Formula  Symmetry  System  Functional  Result  experiment
hexagonal RbYS2  P6_3/mmc  biaxial ε_∥ = +1.5%, (10-10) plane  r2SCAN50+SOC  computed minimum direct band gap 6.627 eV; total energy per atom referenced to zero strain 3.687 meV/atom; mean in-plane stress σ_∥ (positive = tensile) 1.425 GPa  -
orthorhombic H2HgNCl  Pmma  +1% uniaxial strain parallel to [010]  DD-r2SCANH  computed minimum direct band gap 5.102 eV  -
orthorhombic Ga3Al2AsP4  Imm2  -  hybrid DFT (HSE06)  computed minimum direct band gap 2.220 eV; harmonic average of the effective mass of holes over crystal directions 0.286 m_0  -
orthorhombic GaAl2P3  Imm2  -  DFT (LDA)  computed minimum direct band gap 1.758 eV  -
orthorhombic strontium orthogermanate  Ama2  biaxial ε_∥ = -3%, (010) plane  DFT-PBEsol  computed minimum direct band gap 3.151 eV  -
downeyite (selenium dioxide)  -  biaxial ε_∥ = -3%, (001) plane  rVV10  computed minimum direct band gap 3.398 eV  -
cubic Ba2InPO6  Fm-3m  -  HISS+SOC  computed minimum direct band gap 3.567 eV  -
Cd4Zn2Se2Te3S  P1  +1% biaxial strain in the (100) plane  hybrid DFT (HSE06)  computed minimum direct band gap 1.610 eV; total energy per atom referenced to zero strain 1.653 meV/atom; mean in-plane stress σ_∥ (positive = tensile) 0.892 GPa  -
rhombohedral Cd3ZnO4  R3m  -  hybrid DFT (HSE06)  computed minimum direct band gap 1.125 eV  Cd3ZnO4 (alloy, Fm-3m): optical gap 2.8 eV
monoclinic Al4NP2As  Cm  -  hybrid DFT (HSE06)  computed minimum direct band gap 1.104 eV; harmonic average of the effective mass of holes over crystal directions 0.458 m_0  -
TlGaSSe  P63mc  +1.2% biaxial strain in the (0001) plane  HSE06+D3(BJ)  computed minimum direct band gap 0.773 eV; total energy per atom referenced to zero strain 3.199 meV/atom; mean in-plane stress σ_∥ (positive = tensile) 1.672 GPa  -
monoclinic Na2TlInI4  P2/m  -  r2SCAN+rVV10  computed minimum direct band gap 2.776 eV  -